DFT results

AlNbO2Se2 [Cmmm] by CHGNet 0.3.0 (machine-learned potential) -> average volume per atom 16.0 Å³ per atom
NaCaBO3 [C2/c] by SevenNet-l3i5+D3(BJ) (machine-learned potential) -> minimum optical phonon frequency ω_min at the Γ point (imaginary modes negative) -51.29 cm^-1
rock-salt PbTe, at 1.5 GPa by HSE06@PBE -> computed energy gap 0.91 eV; vs experiment: PbTe (rock salt, Fm-3m) at ambient pressure: band gap = 0.19 eV (4 K, earlier experiment)
orthorhombic ZnGeN2 [Pna21] by GGA-PBEsol -> computed direct band gap 1.839 eV; vs experiment: band gap = 3.42 eV (powder)
Ba2LaRuO6 [R-3] by PW91 (remark: not the ground state) -> ΔHf -2.46 eV atom⁻¹
Mg5ZnO6 [Cmmm], (001) biaxial strain, ε = -0.5% by PET-OMat-S (machine-learned potential) -> elastic strain energy 0.444 meV/atom, average in-plane stress (tensile positive) -1.470 GPa
CdZn5S5Se [P3m1] by GGA-PBE -> ΔHf -0.74 eV atom⁻¹
Zr3Ti3MoN7 [Cm] by WC (remark: doubtful: it includes the strain energy of another functional's geometry) -> ΔHf -1.67 eV atom⁻¹
MoTe4Br [P-1], at 4 GPa by r²SCAN+rVV10 -> CBM effective mass 0.34 m_0
Ba2ZrTiO6 [Fm-3m], at 5 GPa by HSE -> computed energy gap 3.80 eV; vs experiment: Ba2ZrTiO6 (alloy, Pm-3m) at ambient pressure: band gap = 3.3 eV (diffuse reflectance)
CoNiO2 [P2/m], (010) biaxial strain, ε = -3% by rigid-ion Morse (force field) -> average volume per atom 9.0 Å³ per atom
SbB5N6 [Cm] by rev-vdW-DF2 -> direction-averaged hole mass mh (harmonic mean) 1.250 m_0
Hf2ZrTiO8 [Cm], (010) biaxial strain, ε = -2% by GGA-PBE -> computed direct band gap 3.188 eV
S [P3221] by HSE06@PBE -> computed direct band gap 3.614 eV
YGaAlN3 [Cm], +3% uniaxial strain along [100] by GGA-PBE -> CBM effective mass 0.68 m_0
NbV3O8 [Cmmm] by GGA-PBE -> average DOS within approximately ±0.4 eV of the Fermi level 0.433 states/eV per atom, degree of spin polarisation around EF 87.75 %, largest local spin magnetic moment μ_spin 1.045 Bohr magnetons
Zn2BiBr [R-3m] by MACE-MPA-0 (machine-learned potential) (remark: doubtful: it relaxed to a cell whose proportions differ from the given one's by over 8%) -> elastic modulus C11 42.97 GPa, elastic modulus C12 45.04 GPa, elastic modulus C13 33.61 GPa, elastic modulus C33 53.87 GPa, elastic modulus C44 1.22 GPa
Ag5CuSn2 [Immm], (010) biaxial strain, ε = +1.6% by GGA-PBE -> unit-cell edge length a 3.671 Å, b-axis lattice constant 4.253 Å, cell length c 20.87 Å, ρ 8.566 g/cm³, mean nearest-neighbour (NN) spacing 2.837 Å, smallest first-neighbour distance of tin 3.038 Å
MnNbAs2 [P-3m1], -1% biaxial strain in the (0001) plane by DFT-LDA -> magnetization M 0.49 μB per atom
GaS, two-dimensional (2D) nanosheet, -1.5% in-plane biaxial strain by rev-vdW-DF2 -> CBM depth below vacuum 3.69 eV
SrV2O6 [Fm-3m] by PET-MAD-S 1.6+D3(BJ) (machine-learned potential) -> bulk modulus 209 GPa
Mg2Co3Pd3C2 [P-4m2] by r²SCAN (remark: doubtful: a missing or small moment may come from starting with too little spin, or none) -> ρ 7.672 g/cm³, mean nearest-neighbour (NN) spacing 2.106 Å, unit-cell edge length a 3.942 Å, cell length c 7.921 Å, mean distance between the palladium site and the 2 closest atoms 2.010 Å
HfW2VO8 [P2/m] by MACE-MPA-0 (machine-learned potential) (remark: without LO-TO splitting) -> highest optical phonon frequency at Γ 678 cm^-1
SnSi3O8 [Immm], -3% biaxial strain in the (010) plane by MACE-MPA-0 (machine-learned potential) -> average volume per atom 8.8 Å³ per atom